Q: What does rev-vdW-DF2 give for Nb2F5 [Im-3m] (remark: has imaginary modes; open d shells are described poorly without a U)?
A: The atomic volume is 13.3 Å³/atom.
As measured, Nb2F5 (Im-3m) has a volume of 13.08 Å³/atom (diffraction).

Q: What does harmonic transition-state theory on RPBE//rev-vdW-DF2 give for the reaction CCHCH2CHCCHCH2CO* → CCHCH2CHCCCH2CO* + H* on Ir(111)?
A: The log10 of the forward rate coefficient in s⁻¹ at 200 °C is 9.3, the log10 of the forward rate coefficient in s⁻¹ at 300 °C is 10.1, the log10 of the forward rate coefficient in s⁻¹ at 400 °C is 10.6 and the log10 kb (s⁻¹ per site, unit coverages) at 300 °C is 6.5.

Task: estimate the r²SCAN+rVV10 result for the reaction O-H* + HfCp(OMe)3 → O-Hf(C5H5)(OMe)2* + MeOH (HfCp(OMe)3 = (cyclopentadienyl)trimethoxohafnium) on amorphous HfO2 with 6.7 OH per nm² (1.19 nm² cell) (remark: one patch of a glass that a learned potential made).
Answer: Bader net atomic charge of the reacting Hf at the saddle point 2.61 e

Q: What does TASK give for oxygen vacancy with incorporated hydrogen near the interface between amorphous Al2O3 and the amorphous InGaZnO4 beneath it (2.0 Å into the amorphous Al2O3 from interface 2) (remark: one site in one model; shallow levels aren't counted; the passivant doesn't stay bonded at the defect; a nearby site is lower; a lower state of another sort isn't counted; includes a wider rearrangement of the stack)?
A: The equilibrium charge state for EF = E_VBM of a-InGaZnO4 is 3 e and the stable charge q with the Fermi energy at the amorphous InGaZnO4 conduction-band edge is 1 e.

Q: What does scalar-relativistic r²SCAN give for a pair of neutral Li and Cu atoms in vacuum (lowest electronic state found, head-on collision, by centre-of-mass energy) (remark: not checked against measurements)?
A: The distance of closest approach at 1 eV is 1.433 angstrom, the distance of closest approach at 3 eV is 1.295 angstrom, the distance of closest approach at 10 eV is 1.064 angstrom, the distance of closest approach at 30 eV is 0.843 angstrom, the distance of closest approach at 100 eV is 0.617 angstrom and the distance of closest approach at 300 eV is 0.4232 angstrom.

Task: estimate the one-shot HSE06 on r²SCAN+rVV10 orbitals and geometries result for a substrate-free HfO2 film 6 cation layers thick, cut parallel to the (-111) plane of the monoclinic P21/c crystal (bare, doped with 1 Si for Hf per 44 Å² cell, dopants in the second cation layer) (remark: not checked against measurements).
Answer: Si substitution energy referenced to α-cristobalite (taken up) and monoclinic HfO2 (given off) 2.261 eV per Si

Task: estimate the ωB97M-V/SMD//B3LYP-D4 result for the aqueous reaction Si(NHSiH3)2(NH2)-NHSiH3 + F⁻ (Si–N cleavage, SiN_x cluster model) (3 further explicit waters, etchant at 1 mol/L, associative path) (remark: this method missed its lab check).
Answer: electronic energy ΔE of the prereaction complex referenced to the free reactants -41.9 kJ/mol, ΔE_elec of TS1 (Si-F formation) vs. separated reactants -24.4 kJ/mol, electronic energy of INT1 (adduct) relative to the isolated reactants -44.2 kJ/mol, electronic energy change from the isolated reactants to transition state 2 (hydrogen transfer) -4.8 kJ/mol, electronic energy of the adduct intermediate IM2 with respect to the separated reactants -14.7 kJ/mol and electronic energy of the third saddle point (Si-N breaking) relative to the separated-reactant limit 1.8 kJ/mol

Q: What does HSE06 on r²SCAN geometries give for an O atom (bonded to 1 In and 2 Ga at 1.83 to 2.17 Å) in amorphous InGaZnO4 (cooled at 270 K/ps) (defect-free, quenched sample 7) (remark: such values missed their lab check; a learned potential made the glass)?
A: The nuclear quadrupole coupling constant C_Q of ¹⁷O is 5.28 MHz.